Simulation summary

crystal; space group; functional; cell volume per atom [Å³ per atom]; experimental value
hexagonal LaPtAl; P63/mmc, #194; r2SCAN; 23; -
LiScZrO4; P21; r2SCAN; 12; -
Y2O(PO4)F; Cc; r2SCAN; 12; -
orthorhombic YMgCo2; Pmma, #51; r2SCAN; 18; -
CeAu2Sn; Fm-3m; r2SCAN; 23; -
cubic Rb2AgCuF6; Fm-3m, #225; HSE06; 16; -
orthorhombic TmAu; Cmcm, #63; PBEsol; 22; TmAu (Pm-3m): volume 21.80 Å³/atom (diffraction)
trigonal LiYb2Cl6; P-31m, #162; r2SCAN; 26; -
tetragonal RbFeSe2; I-42d, #122; r2SCAN+rVV10; 29; -
orthorhombic Sr2Ca2Mn3O9; Imm2, #44; PBE+U; 13; -
monoclinic K4La7Cl25; Pm, #6; HSEsol; 27; -
PdCdH; P4/mmm; r2SCAN; 13; -
orthorhombic CoAlVO4; Imma, #74; r2SCAN; 10; -
BiF3; Ama2; r2SCAN; 14; BiF3 (Fm-3m): volume 12.10 Å³/atom (295 K, diffraction)
hexagonal GdNiGa; P-62m, #189; r2SCAN; 18; -
Heusler Cu2TiAl; -; r2SCAN; 13; volume 13.66 Å³/atom (diffraction)
cubic Cs2TlYI6; Fm-3m, #225; HSEsol; 50; -
hexagonal BaBe3O4; P6322, #182; r2SCAN; 11; -
monoclinic Li3Mn2OsO6; C2/m, #12; r2SCAN+U; 10; -
rhombohedral LiZrNF2; R3m, #160; rev-vdW-DF2; 14; -
monoclinic Li2Fe5F12; C2/m, #12; PBE; 12; -
hexagonal Sc3Ru3P2N; P-62m, #189; PBE; 14; -
Mn2CuSb2; P-6m2; r2SCAN+rVV10; 19; -
orthorhombic Tl3MoCl5; Cmme, #67; r2SCAN+U+rVV10; 28; -
tetragonal BaSO4; I41/amd, #141; PBE; 17; BaSO4 (Pnma): volume 14.44 Å³/atom (diffraction)
K2NaAlH5; Cm; r2SCAN; 15; -
triclinic Eu4B2O9; P-1, #2; r2SCAN; 13; -
W6Ni8Be15; Fm-3m; r2SCAN; 10; -
rhombohedral FeVWO7; R3, #146; r2SCAN+U; 18; -
hexagonal LaMgAs; P63/mmc, #194; PBE; 25; -
orthorhombic Bi2O2(CN2); Fmmm, #69; r2SCAN; 15; -
monoclinic CaV2O4; P21/m, #11; r2SCAN; 12; CaV2O4 (Pnma): volume 10.54 Å³/atom (diffraction)